First-principles data

NaSr₂TlCl₆ [R3, no. 146]; PET-OMAD-S (machine-learned potential); atomic volume 31 Å3/atom
WRu₄Al₃ [P4/mmm, no. 123]; DFT (PBEsol); atomic volume 14 Å3/atom
Ca2Pt5AuAl4 [Cmmm], +1.5% uniaxial strain along [001]; hybrid DFT (HSE06); uniaxial stress (+ tensile, − compressive) 3.432 GPa
monoclinic wolframite-type copper tungstate; hybrid DFT (HSE06) (remark: not the ground state); lattice parameter a 4.732 Å; density 7.844 g/cm3; mean distance to the closest neighbouring atom 1.851 Å; β (conventional cell) 95.88 degrees [expt.: CuWO4 (P-1): density 7.5 g/cm³ (298 K)]
CuBOSe [Cc, no. 9], at 3 GPa; HISS+SOC; calculated direct band gap 3.096 eV
titanium dioxide(B) [C2/m, no. 12], +0.5% uniaxial strain along [001]; DFT (PBEsol); atomic volume 12 Å3/atom [expt.: unstrained TiO2 (P42/mnm): volume 10.38 Å³/atom (diffraction)]
ScAl₂N₃ [Imm2, no. 44]; DFT (r2SCAN); calculated band gap 3.0 eV
Fe3Cu3Sb2As [P-6]; PET-OMat-S (machine-learned potential) (remark: not the ground state); heat of formation 0.3 eV atom⁻¹
Rh₂CuPb [Fm-3m, no. 225]; DFT (PBEsol); lowest zone-center optical phonon frequency (negative if imaginary) 148.7 cm^-1
KMgRhH₆ [F-43m, no. 216]; DFT (r2SCAN); heat of formation -0.3 eV atom⁻¹
M'-yttrium tantalate, +3% shear strain between [010] and [100]; DFT (r2SCAN) (remark: without LO-TO splitting); ω_max(Γ) 816 cm^-1 [expt.: unstrained YTaO4 (M' (modified monoclinic), P2/c): highest zone-centre phonon 818 cm⁻¹ (powder, Raman-active modes only, Raman spectroscopy)]
RbMgAsCl₆ [P312, no. 149]; BEEF-vdW; atomic volume 31 Å3/atom